DFT results

trigonal Li2 N2 Zr1 in P-3m1 was studied in DFT (LDA), where its calculated widest gap near the Fermi level equals 1.636 eV and its calculated gap between filled and empty levels equals 1.636 eV.
trigonal Al1 Ga1 In1 N3 in P3m1 was studied in LAK, where its calculated widest gap near the Fermi level equals 2.473 eV and its calculated gap between filled and empty levels equals 2.473 eV.
Within HSEsol, tetragonal MgH2 is found to have a calculated widest gap near the Fermi level of 4.671 eV and a calculated gap between filled and empty levels of 4.671 eV.
A Va(Na)× center in rhombohedral Br1 Na1 in R-3m (under +1.5% of biaxial strain in the (111) plane, 32-atom cell) was studied in PBE+D3(BJ), where its calculated widest gap near the Fermi level equals 4.069 eV and its calculated gap between filled and empty levels equals 0.000 eV. Measurements on undoped Br1 Na1 (Fm-3m) find a band gap of 7.1 eV.
Within HSE06@PBE, a Se(i)× center in tetragonal Bi2 O2 Se1 in I4/mmm (25-atom cell) is found to have a calculated widest gap near the Fermi level of 1.204 eV and a calculated gap between filled and empty levels of 1.204 eV.
Ga substituting for In in CuAu-ordered AlInAs2 in P-4m2 (1 in 8) was studied in PBE0, where its calculated widest gap near the Fermi level equals 2.456 eV and its calculated gap between filled and empty levels equals 2.456 eV.
Within DFT-HSE06, Te substituting for Se in Pb4S3Se in R-3m (1 in 4) is found to have a calculated widest gap near the Fermi level of 0.694 eV and a calculated gap between filled and empty levels of 0.694 eV.
Within HSE03, Al4N3P in Pm (under +1.5% of biaxial strain in the (001) plane (on the ordered crystal's own axes)) is found to have a calculated widest gap near the Fermi level of 1.219 eV and a calculated gap between filled and empty levels of 1.219 eV.
Within DFT-HSE06, an atomically thin sheet of S1 Se1 W1 is found to have a calculated widest gap near the Fermi level of 2.338 eV and a calculated gap between filled and empty levels of 2.338 eV.
A Cl(O) center (3-fold site) in triclinic Ag3 O4 V1 in P-1 (1 in 16) was studied in DFT-PBEsol, where its calculated widest gap near the Fermi level equals 0.597 eV and its calculated gap between filled and empty levels equals 0.000 eV.
Within HSE06@PBE, cubic C5 Si3 in P-43m is found to have a calculated widest gap near the Fermi level of 2.276 eV and a calculated gap between filled and empty levels of 2.276 eV.
monoclinic Al7 S2 Se6 Sn1 in Cm (middle pair) was studied in r²SCAN+rVV10, where its calculated widest gap near the Fermi level equals 1.160 eV and its calculated gap between filled and empty levels equals 0.000 eV.
A Ni(Ti) center in orthorhombic Hf1 O9 Sr3 Ti2 in Cmmm (1 in 4) was studied in DFT-r2SCAN, where its calculated widest gap near the Fermi level equals 1.289 eV and its calculated gap between filled and empty levels equals 0.773 eV.
A N(O) center (next to 1 Co and 3 Cr) in cubic Co1 Cr4 Mg1 O8 in F-43m (6.25% N) was studied in DFT-r2SCAN (remark: not the ground state), where its calculated widest gap near the Fermi level equals 0.721 eV and its calculated gap between filled and empty levels equals 0.271 eV.
Within DFT-HSE06, Nb substituting for Ta in LaAgTa2O7 in I-4m2 (1 in 8) is found to have a calculated widest gap near the Fermi level of 2.570 eV and a calculated gap between filled and empty levels of 2.570 eV.
An I(Te) center in hexagonal Mo1 S2 Te2 W1 in P-6m2 (12.5% I) was studied in rSCAN, where its calculated widest gap near the Fermi level equals 0.317 eV and its calculated gap between filled and empty levels equals 0.000 eV.
Within DFT-PBE, an atomically thin sheet of Bi1 Sb3 Se2 Te4 is found to have a calculated widest gap near the Fermi level of 0.687 eV and a calculated gap between filled and empty levels of 0.687 eV.
A neutral O vacancy (site 1 of 4) in CdZn5O6 in Pmm2 (24-atom cell) was studied in PBE0@PBE, where its calculated widest gap near the Fermi level equals 2.230 eV and its calculated gap between filled and empty levels equals 2.230 eV.
A P(Sb)× center in monoclinic Al3 P1 Sb2 in Cm (30-atom cell) was studied in DFT-PBEsol, where its calculated widest gap near the Fermi level equals 0.881 eV and its calculated gap between filled and empty levels equals 0.881 eV.
Within DFT-HSE06, a Va(Zn)× center in tetragonal ordered Zn0.5Cd0.5Te in I-42d (32-atom cell) is found to have a calculated widest gap near the Fermi level of 1.468 eV, a calculated gap between filled and empty levels of 0.000 eV, a net spin moment of the cell of 2 μB and a largest spin moment on one atom of 0.213 μB.
Within DFT-PBEsol, RbThCuS3 in Cmcm is found to have a calculated widest gap near the Fermi level of 1.927 eV and a calculated gap between filled and empty levels of 1.927 eV.
ScGaAl2O6 in R3 was studied in RPBE, where its calculated widest gap near the Fermi level equals 4.339 eV and its calculated gap between filled and empty levels equals 4.339 eV.
monoclinic Mn2 O7 V2 in C2/m was studied in DFT-HSE06, where its calculated widest gap near the Fermi level equals 0.956 eV, its calculated gap between filled and empty levels equals 0.956 eV and its largest spin moment on one atom equals 3.971 μB. When it is measured, the band gap is 1.75 eV (beta, monoclinic thortveitite-like, powder, UV-vis diffuse reflectance). When Mn2 O7 V2 (alpha, triclinic, P-1) is measured, the ordered moment is 5.19 μB (single crystal, for Mn, 4 K, single-crystal neutron diffraction refinement).
A P(O) center in a sheet of Cd1 H2 O2 (7.14% P) was studied in DFT (LDA), where its calculated widest gap near the Fermi level equals 1.281 eV and its calculated gap between filled and empty levels equals 0.000 eV.